At the PBEsol level, Sr2ZrSnO6 (Amm2, #38) shows a formation energy per atom of -2.8 eV per atom.

According to r2SCAN, MnFeNi2P2 (Pmn21, #31) (remark: doubtful: it includes the strain energy of another functional's geometry) has a formation energy per atom of -0.5 eV per atom.

According to rev-vdW-DF2, GeIn2STe3 (R3m, #160) has a formation energy per atom of -0.3 eV per atom.

According to PBEsol, RuNi2Ga (Fm-3m, #225) (remark: doubtful: it includes the strain energy of another functional's geometry) has a formation energy per atom of 0.0 eV per atom.

At the WC level, W4FeNiB4 (C2/m, #12) (remark: doubtful: it includes the strain energy of another functional's geometry) shows a formation energy per atom of -0.5 eV per atom.

At the PBEsol level, ordered Ga0.5Al0.5As (P3m1, #156) shows a formation energy per atom of -0.4 eV per atom.

At the rev-vdW-DF2 level, SbBN2 (Amm2, #38) shows a formation energy per atom of -0.3 eV per atom.

Experiment gives MgO (Fm-3m) a formation enthalpy of -600 kJ/mol (powder, tabulated experimental enthalpy). According to PBE, periclase (magnesium monoxide) has a formation energy per atom of -2.7 eV per atom.

At the PET-OMAD-S (machine-learned potential) level, Be7HgSe6Te2 (Amm2, #38) shows a formation energy per atom of -0.6 eV per atom.

At the LDA level, YMoSe3 (P3m1) (remark: doubtful: it includes the strain energy of another functional's geometry) shows a formation energy per atom of -0.7 eV per atom.

According to AM05, ReTeMoO9 (Amm2, #38) (remark: doubtful: it includes the strain energy of another functional's geometry) has a formation energy per atom of -1.3 eV per atom.

At the WC level, YAlN2 (R-3m) shows a formation energy per atom of -1.4 eV per atom.